PbB₂Se₄ (I422, No. 97), (100) facet, 11.1 Å film by HSE06 → electron affinity 3.8 eV
Li2SrSnSe4 (I-42m), (100) surface, 7.0 Å film by GGA-PBEsol → electron affinity 4.1 eV
Mg2Zn3SSe4 (Cm), (010) surface, 4.0 Å film by HSEsol → electron affinity 3.0 eV
ZrSe₂ (zirconium diselenide) (R3̄m, No. 166), isolated sheet, 2 layers by vdW-DF-cx → electron affinity 5.2 eV [measured: ZrSe2 (P-3m1): electron affinity 5.02 eV ((001) face, photoemission threshold minus known band gap)]
ordered TlBr₀.₈I₀.₂ (I4/mmm, No. 139), (110) facet, 10.0 Å film by GGA-PBEsol → electron affinity 3.1 eV
Rb₅H₃Cl₂ (C2/m, No. 12), (100) facet, 12.5 Å film by optB88-vdW → electron affinity 0.6 eV
Mn₂GeSe₄ (I4̄2m, No. 121), (101) facet, 10.1 Å film by r²SCAN (remark: not the ground state) → electron affinity 4.7 eV
Hf₂TiS₅Se (Cm, No. 8), isolated sheet, 2 layers by LDA → electron affinity 5.8 eV
CsBeF₃ (P2₁2₁2₁, No. 19), (100) facet, 9.6 Å film by GGA-PBEsol → electron affinity 0.8 eV
ordered InP₀.₆Sb₀.₄ (C2, No. 5), (100) facet, 19.4 Å film by GGA-PBEsol → electron affinity 3.7 eV
Sr₃Bi₂ (tristrontium dibismuthide) (P3̄m1, No. 164), (112̄0) facet, 8.4 Å film by GGA-PBEsol → electron affinity 3.2 eV
Ba2HgSbBi (Cmc21), (100) surface, 9.8 Å film by HSE06 → electron affinity 2.7 eV
Ge₃C₂ (Imm2, No. 44), (110) facet, 8.1 Å film by r²SCAN → electron affinity 4.6 eV
Mg₂GeSiO₆ (P2₁/c, No. 14), (010) facet, 10.1 Å film by r²SCAN → electron affinity 3.2 eV
ordered Rb₀.₅K₂.₅P (P3m1, No. 156), (112̄0) facet, 8.5 Å film by HSE06 → electron affinity 2.0 eV
SrBeSbH (P3m1, No. 156), (112̄0) facet, 12.6 Å film by r²SCAN → electron affinity 2.9 eV
GeI₂ (germanium diiodide) (R3̄m, No. 166), isolated sheet, 1 layer by HSE06 → electron affinity 3.5 eV
SiAs₂ (silicon diarsenide), neutral missing Si atom (VSi) (site 2 of 2) in a sheet, 48-atom cell by GGA-PBEsol → electron affinity 4.7 eV
MgHg4SeTe4 (Imm2), (010) surface, 4.6 Å film by LDA → electron affinity 4.1 eV
BaAgAlH₆ (F4̄3m, No. 216), (110) facet, 8.1 Å film by GGA-PBEsol → electron affinity 3.7 eV
HfTiS4 (P21), (100) surface, 11.6 Å film by LDA → electron affinity 5.7 eV
AcHO2 (P21/m), (010) surface, 12.2 Å film by r²SCAN → electron affinity 0.9 eV
Ag₂S₃ (Fdd2, No. 43), (100) facet, 6.0 Å film by r2SCAN+D4 → electron affinity 4.6 eV
Sr₂Sn₃O₈ (C2/m, No. 12), (110) facet, 5.6 Å film by HISS → electron affinity 2.6 eV
MgAg2TiSe4 (I-4), (100) surface, 11.8 Å film by r²SCAN → electron affinity 4.5 eV
KZnSb (P6̄m2, No. 187), (112̄0) facet, 11.2 Å film by HSE06 → electron affinity 2.7 eV
CdI₂ (cadmium iodide), neutral missing Cd atom (VCd) in a sheet, 36-atom cell by HSE06 → electron affinity 6.8 eV
α-cristobalite GeO2 (P41212), (001) surface, 9.0 Å film by r2SCAN+D3(BJ) → electron affinity 5.6 eV
LaScAgGa (F4̄3m, No. 216), (110) facet, 5.1 Å film by HSE06 → electron affinity 2.7 eV
ZnSnO3 (Pnc2), (010) surface, 3.9 Å film by HSE06 → electron affinity 4.8 eV
MgSO4 (I41/amd), (110) surface, 11.6 Å film by r²SCAN → electron affinity 2.2 eV
Na₃Sr₃Sb₂Bi, (101̄0)-oriented film, about 14 Å thick (on the ordered crystal's own axes) by r²SCAN → electron affinity 2.1 eV